r2SCAN run on Hf2Zr2TiN5 (R3m, No. 160), lead-for-hafnium substitution (Pb_Hf) (site 2 of 2), 1 in 8 finished: lattice constant a = 3.218 angstrom, avg. dopant–NN distance (6 neighbors) = 2.442 angstrom, relative change in volume per atom = 2.495 %
PBEsol run on GaAlO3 (R32, No. 155), germanium-for-gallium substitution (Ge_Ga), 1 in 8 finished: lattice constant a = 4.915 angstrom, c = 13.27 angstrom, avg. dopant–NN distance (6 neighbors) = 2.072 angstrom, relative change in volume per atom = 1.186 %
PBEsol run on zinc-blende ScN (F-43m), Mg substituting for Sc, 3.7% Mg finished: lattice constant a = 4.837 angstrom, avg. dopant–NN distance (4 neighbors) = 2.136 angstrom, relative change in volume per atom = -0.130 %
PBEsol run on 3R-AgInO2, lead-for-indium substitution (Pb_In), 1 in 7 finished: lattice constant a = 3.314 angstrom, c = 18.92 angstrom, avg. dopant–NN distance (6 neighbors) = 2.273 angstrom, relative change in volume per atom = 2.471 %
r2SCAN run on BaCdPF (P4/nmm, No. 129) finished: lattice constant a = 4.347 angstrom, c = 9.527 angstrom [experimental value: a = 4.33 Å (powder)]
r2SCAN+D3(BJ) run on SnGeSSe3 (P3m1, No. 156), bismuth-for-selenium substitution (Bi_Se) (site 3 of 3), 1 in 12 finished: lattice constant a = 3.696 angstrom, c = 12.60 angstrom, avg. dopant–NN distance (3 neighbors) = 2.854 angstrom, relative change in volume per atom = 4.269 %
r2SCAN run on Ag3Au3Sn2 (P-6m2, No. 187), indium-for-tin substitution (In_Sn) (site 2 of 2), 1 in 6 finished: lattice constant a = 6.082 angstrom, c = 4.728 angstrom, avg. dopant–NN distance (12 neighbors) = 2.977 angstrom, relative change in volume per atom = -0.342 %
PBEsol run on RuO2 (Pa-3, No. 205) finished: lattice constant a = 4.819 angstrom, crystal density = 7.897 g/cm^3, average nearest-neighbour interatomic distance = 1.973 angstrom, shortest interatomic distance d_min = 1.973 angstrom [experimental value: a = 4.859 Å (time-of-flight neutron powder diffraction); RuO2 (tetragonal, P42/mnm): density 7.05 g/cm³ (298 K)]
r2SCAN run on Li2MgSi (P-43m, No. 215), platinum-for-lithium substitution (Pt_Li) (site 1 of 3), 1 in 16 finished: lattice constant a = 6.296 angstrom, avg. dopant–NN distance (8 neighbors) = 2.587 angstrom, relative change in volume per atom = -1.607 %
PBEsol run on In3Al2P5 (I-4m2, No. 119) finished: lattice constant a = 4.035 angstrom, c = 28.54 angstrom, crystal density = 3.954 g/cm^3, average nearest-neighbour interatomic distance = 2.457 angstrom, shortest interatomic distance d_min = 2.389 angstrom
PBE+D3(BJ) run on beta-InSe (P63/mmc) finished: lattice constant a = 4.034 angstrom, c = 16.76 angstrom [experimental value: a = 4.005, c = 16.66 Å (beta polytype, hexagonal, single crystal, X-ray diffraction)]
PBEsol run on half-Heusler TiNiSn (F-43m), La substituting for Ti, 1 in 8 finished: lattice constant a = 5.961 angstrom, avg. dopant–NN distance (4 neighbors) = 2.686 angstrom, relative change in volume per atom = 4.803 %